[vdW-DF3-opt1] intermetallic Sc₃ZrSn₂ in P4̄m2: electronic DOS in a window of about ±0.2 eV centered on the Fermi energy = 0.819 states/eV per atom
[r2SCAN+rVV10] intermetallic FeRh₂In in P4/mmm, [100] axis strained by -4.5%, remaining dimensions unchanged: magnetic moment = 1.15 μB/atom
[r²SCAN] Sc₂S₂Te in Immm: static dielectric constant κ = 19.4
[WC] CaZn₂PBr₃ in Pm (remark: doubtful): reciprocal of the direction-averaged inverse hole effective mass = 2.194 m0
[rMS-RPBEl] intermetallic TiMoPd in P4/nmm: cell volume per atom = 15.5 Å³ per atom
[r²SCAN] LaAlSeS in Pm: highest phonon frequency at q = 0 for the cell used in the calculation = 400.5 cm⁻¹
[HSE] intermetallic TaNiCuZn in F4̄3m: electronic DOS in a window of about ±0.2 eV centered on the Fermi energy = 0.246 states/eV per atom, mean Fermi speed = 5.075 10⁵ m/s
[GGA-PBEsol] calcium tungsten sulfide CaWS₄ in I4₁/a: formation energy per atom = -0.90 eV atom⁻¹
[DD-RSH-CAM] Ca4P2O in I4/mmm: calculated band gap = 2.25 eV
[r²SCAN] AlB4Sb5 in R3m: cell volume per atom = 20.1 Å³ per atom
[r²SCAN] delafossite PdCoO₂ in R3̄m, under uniaxial strain of +1.5% in the [0001] direction (remark: doubtful: two programs disagree under PBEsol): c-axis Drude plasma frequency = 0.273 eV, (ρλ)_c = 4111 10⁻¹⁶ Ω m² [experiment: PdCoO2 (R-3m): plasma energy = 0.285 eV (along c, at room temperature, from a fit to reflectance spectra, on a single crystal)]
[PET-MAD-S 1.6 (machine-learned potential)] intermetallic Li₅Pd in P6̄2m: formation energy per atom = -0.17 eV atom⁻¹